Calculated properties

## B20 TcSi
r2SCAN results
volumetric mass density: 7.83 g/cc
formation energy with respect to competing phases: -18 meV atom⁻¹
energy of cohesion: 5.98 eV/atom
density of states at the Fermi energy: 0.68 per eV per atom
observed: density = 7.848 g/cm³ (X-ray)

## monoclinic Lu₂SiO₅ (P2₁/c)
r2SCAN results
volumetric mass density: 7.83 g/cc
formation energy with respect to competing phases: 19 meV atom⁻¹
energy of cohesion: 7.04 eV/atom
observed: Lu2SiO5 (C2/c): density = 7.4 g/cm³ (298 K, Ce-activated)

## monoclinic NbTe₄Br (C2/c)
r²SCAN+rVV10 results
volumetric mass density: 6.17 g/cc
formation energy with respect to competing phases: 18 meV atom⁻¹
energy of cohesion: 3.49 eV/atom

## chalcopyrite InAgS₂ (I4̄2d)
r2SCAN results
volumetric mass density: 4.84 g/cc
formation energy with respect to competing phases: -31 meV atom⁻¹
energy of cohesion: 3.37 eV/atom
observed: density = 5 g/cm³ (chalcopyrite, low-temperature form)

## monoclinic Zr₈C₃N₂ (C2/m)
r2SCAN results
volumetric mass density: 6.47 g/cc
formation energy with respect to competing phases: 27 meV atom⁻¹
energy of cohesion: 7.14 eV/atom
density of states at the Fermi energy: 0.36 per eV per atom

## Ru2Ir (Cmcm)
r2SCAN results
volumetric mass density: 15.91 g/cc
formation energy with respect to competing phases: -1 meV atom⁻¹
energy of cohesion: 6.63 eV/atom
density of states at the Fermi energy: 0.78 per eV per atom

## rhombohedral lutetium gold oxide (LuAuO₂) (R3̄m)
r2SCAN results
volumetric mass density: 10.74 g/cc
formation energy with respect to competing phases: 58 meV atom⁻¹
energy of cohesion: 5.78 eV/atom

## tetragonal tantalum niobium selenide (TaNbSe) (P4/nmm)
r²SCAN+rVV10 results
volumetric mass density: 10.38 g/cc
formation energy with respect to competing phases: -11 meV atom⁻¹
energy of cohesion: 6.56 eV/atom
density of states at the Fermi energy: 0.57 per eV per atom

## rhombohedral Sb₄Se₂S (R3̄m)
r²SCAN+D4 results
volumetric mass density: 5.72 g/cc
formation energy with respect to competing phases: 32 meV atom⁻¹
density of states at the Fermi energy: 0.02 per eV per atom

## CaMgGeO4 (Pnma)
r2SCAN results
volumetric mass density: 3.73 g/cc
formation energy with respect to competing phases: 2 meV atom⁻¹
energy of cohesion: 5.39 eV/atom

## tetragonal Ca-Au-In compound Ca₂AuIn (P4/mmm)
r2SCAN results
volumetric mass density: 6.29 g/cc
formation energy with respect to competing phases: 30 meV atom⁻¹
energy of cohesion: 3.19 eV/atom
density of states at the Fermi energy: 0.57 per eV per atom

## orthorhombic barium platinum germanide (BaPt₅Ge₂) (Immm)
r2SCAN results
volumetric mass density: 14.21 g/cc
energy of cohesion: 5.40 eV/atom
density of states at the Fermi energy: 0.33 per eV per atom

## Co5Ni3Al18 (Cm)
r2SCAN results
volumetric mass density: 4.50 g/cc
formation energy with respect to competing phases: 7 meV atom⁻¹
energy of cohesion: 4.39 eV/atom
density of states at the Fermi energy: 0.19 per eV per atom

## monoclinic MgAg₂GeO₄ (Pc)
r²SCAN+rVV10 results
volumetric mass density: 5.76 g/cc
formation energy with respect to competing phases: 54 meV atom⁻¹
energy of cohesion: 4.46 eV/atom

## orthorhombic strontium zinc oxide (SrZn₂O₃) (Immm)
r2SCAN results
volumetric mass density: 5.99 g/cc
formation energy with respect to competing phases: 33 meV atom⁻¹
energy of cohesion: 4.27 eV/atom

## Ca2UF8 (I4/mmm)
r²SCAN+U results
volumetric mass density: 4.70 g/cc
formation energy with respect to competing phases: 70 meV atom⁻¹

## MnSb2Se4 (C2/m)
r²SCAN+rVV10 results
volumetric mass density: 5.58 g/cc
formation energy with respect to competing phases: -2 meV atom⁻¹
energy of cohesion: 3.31 eV/atom

## monoclinic Li₂MnVP₂O₈ (P2₁/m)
r2SCAN results
volumetric mass density: 3.48 g/cc
formation energy with respect to competing phases: 21 meV atom⁻¹
energy of cohesion: 5.35 eV/atom

## ThOSe (P4/nmm)
r2SCAN results
volumetric mass density: 9.41 g/cc
formation energy with respect to competing phases: -98 meV atom⁻¹
energy of cohesion: 6.98 eV/atom
observed: density = 9.61 g/cm³ (PbFCl type, directly measured density)

## tetragonal Ta-Nb-Au compound TaNb₂Au (P4₂/mmc)
r2SCAN results
volumetric mass density: 13.19 g/cc
formation energy with respect to competing phases: 25 meV atom⁻¹
energy of cohesion: 6.17 eV/atom
density of states at the Fermi energy: 1.40 per eV per atom

## orthorhombic BaMn₂O₉P₂ (Pnma)
r²SCAN+U results
volumetric mass density: 4.02 g/cc
formation energy with respect to competing phases: 28 meV atom⁻¹

## tetragonal rhenium aluminum germanide (ReAlGe) (I4mm)
r2SCAN results
volumetric mass density: 11.10 g/cc
formation energy with respect to competing phases: -11 meV atom⁻¹

## cubic ordered Mg₀.₇₅Cd₀.₂₅S (P4̄3m)
r2SCAN results
volumetric mass density: 2.80 g/cc
formation energy with respect to competing phases: 22 meV atom⁻¹
energy of cohesion: 3.68 eV/atom

## rhombohedral scandium oxide (Sc₂O₃) (R3̄c)
r2SCAN results
volumetric mass density: 3.92 g/cc
formation energy with respect to competing phases: 37 meV atom⁻¹
energy of cohesion: 7.14 eV/atom
observed: Sc2O3 (Ia-3): cohesive energy = 7.03 eV per atom (with the zero-point motion left in, extrapolated to 0 K, from enthalpies of formation and atomisation); Sc2O3 (cubic, Ia-3): density = 3.841 g/cm³ (theoretical density)

## tetragonal ordered Hg₀.₄Cd₀.₄Zn₀.₂Se (I4̄m2)
r²SCAN+rVV10 results
volumetric mass density: 6.60 g/cc
formation energy with respect to competing phases: 23 meV atom⁻¹
energy of cohesion: 2.47 eV/atom

## tetragonal Hg₂CuBS₄ (I4̄)
r²SCAN+D4 results
volumetric mass density: 6.60 g/cc
formation energy with respect to competing phases: 36 meV atom⁻¹

## monoclinic BiTeSe (C2/m)
r²SCAN+rVV10 results
volumetric mass density: 7.41 g/cc
formation energy with respect to competing phases: 43 meV atom⁻¹
energy of cohesion: 2.87 eV/atom

## rhombohedral ordered As₂Te₁.₅Se₁.₅ (R3m)
r²SCAN+D4 results
volumetric mass density: 5.91 g/cc
formation energy with respect to competing phases: 19 meV atom⁻¹

## orthorhombic Si₂Se (Pmmn)
r²SCAN+rVV10 results
volumetric mass density: 3.38 g/cc
formation energy with respect to competing phases: 159 meV atom⁻¹
energy of cohesion: 4.21 eV/atom

## zinc-blende ZnTe
r2SCAN results
volumetric mass density: 5.60 g/cc
formation energy with respect to competing phases: -403 meV atom⁻¹
energy of cohesion: 2.43 eV/atom
observed: density = 5.51 g/cm³ (cubic, 298 K), cohesive energy = 109 kcal/mol

## tetragonal strontium lanthanum silver fluoride (Sr₂LaAgF₈) (I4/mmm)
r2SCAN results
volumetric mass density: 4.94 g/cc
formation energy with respect to competing phases: 24 meV atom⁻¹
energy of cohesion: 5.23 eV/atom

## monoclinic potassium thorium sulfide (K₂ThS₃) (C2/m)
r²SCAN+rVV10 results
volumetric mass density: 3.93 g/cc
formation energy with respect to competing phases: -105 meV atom⁻¹
energy of cohesion: 4.89 eV/atom